Computed values

Formula & Space group & Case & Theory & Result & experimental value \\
\hline
wurtzite indium nitride & P6$_3$mc, #186 & Ga replacing In, 1 in 18 & DFT (r2SCAN) & cell length a 3.530 Å; cell parameter along the c axis 5.699 Å; average bond length at the dopant site (4 nearest neighbors) 1.991 Å; ΔV$_{atom}$/V$_{atom}$ -1.666 % & - \\
rhombohedral nickel carbide & - & Au replacing Ni, 1 in 24 & DFT (PBEsol) & cell length a 4.586 Å; cell parameter along the c axis 12.87 Å; average bond length at the dopant site (2 nearest neighbors) 2.097 Å; ΔV$_{atom}$/V$_{atom}$ 2.552 % & - \\
orthorhombic NbWS$_2$Se$_2$ & Pmm2, #25 & - & PBE+D3(BJ) & cell length a 3.284 Å; b lattice parameter 12.29 Å; cell parameter along the c axis 5.696 Å; density 7.204 g/cm^3; nearest-neighbor distance averaged over all atoms 2.483 Å; average distance from W to its 6 nearest neighbors 2.481 Å & - \\
YRu3Al2 & P6/mmm & Sb substituting for Al, 1 in 12 & DFT (PBEsol) & cell length a 5.443 Å; cell parameter along the c axis 3.924 Å; average bond length at the dopant site (6 nearest neighbors) 2.572 Å; ΔV$_{atom}$/V$_{atom}$ 1.299 % & - \\
tetragonal molybdenum mononitride & I4/mmm, #139 & - & DFT (PBE) & cell length a 2.848 Å; cell parameter along the c axis 11.94 Å; density 7.539 g/cm^3; nearest-neighbor distance averaged over all atoms 2.078 Å; shortest nearest-neighbor distance 2.078 Å & MoN (hexagonal): density 9.2 g/cm³ (298 K) \\
trigonal SnSi$_2$Ge$_3$ & P3m1, #156 & Al replacing Sn, 1 in 4 & DFT (PBEsol) & cell length a 4.006 Å; cell parameter along the c axis 10.01 Å; average bond length at the dopant site (4 nearest neighbors) 2.450 Å; ΔV$_{atom}$/V$_{atom}$ -1.975 % & - \\
2H-molybdenum diselenide & - & - & rev-vdW-DF2 & cell length a 3.304 Å; cell parameter along the c axis 13.03 Å & a = 3.292, c = 12.936 Å (X-ray diffraction) \\
trigonal ordered Ge$_{0.75}$Si$_{0.25}$ & P3m1, #156 & P replacing Si (site 2 of 2), 25% P & DFT (r2SCAN) & cell length a 3.988 Å; cell parameter along the c axis 12.84 Å; average bond length at the dopant site (4 nearest neighbors) 2.392 Å; ΔV$_{atom}$/V$_{atom}$ 0.497 % & - \\
tetragonal NaCuO & I4/mmm, #139 & - & DFT (PBEsol) & cell length a 8.750 Å; cell parameter along the c axis 4.691 Å & a = 8.861, c = 4.666 Å (diffraction) \\
Li3As & P6/mmm & - & DFT (PBE) & cell length a 4.516 Å; cell parameter along the c axis 4.909 Å & - \\
trigonal ordered MoS$_{0.5}$Se$_{1.25}$Te$_{0.25}$ & P3m1, #156 & N replacing S (site 1 of 2), 1 in 6 & r2SCAN+D3(BJ) & cell length a 3.286 Å; cell parameter along the c axis 25.89 Å; average bond length at the dopant site (3 nearest neighbors) 2.010 Å; ΔV$_{atom}$/V$_{atom}$ -0.942 % & - \\
orthorhombic ordered Hf$_{0.25}$Zr$_{0.5}$Ti$_{0.25}$O$_2$ & Cmm2, #35 & - & DFT (PBEsol) & cell length a 6.750 Å; b lattice parameter 6.756 Å; cell parameter along the c axis 6.326 Å & - \\
ZrGeO4 & Pmn21 & Bi substituting for Zr, 1 in 4 & DFT (r2SCAN) & cell length a 3.120 Å; b lattice parameter 9.430 Å; cell parameter along the c axis 4.637 Å; average bond length at the dopant site (6 nearest neighbors) 2.194 Å; ΔV$_{atom}$/V$_{atom}$ 2.343 % & - \\
monoclinic CoNiSi$_4$ & C2/m, #12 & - & DFT (PBEsol) & cell length a 12.51 Å; b lattice parameter 3.769 Å; cell parameter along the c axis 6.536 Å; density 5.036 g/cm^3; nearest-neighbor distance averaged over all atoms 2.293 Å; β (conventional cell) 100.1 ° & - \\
silicon-I & - & - & DFT (PBE) & cell length a 5.469 Å & a = 5.43 Å (cubic) \\
tetragonal NbV$_4$Si$_3$ & I4/mcm, #140 & - & DFT (r2SCAN) & cell length a 9.497 Å; cell parameter along the c axis 4.821 Å; density 5.819 g/cm^3; nearest-neighbor distance averaged over all atoms 2.453 Å; average distance from Nb to its 6 nearest neighbors 2.558 Å & - \\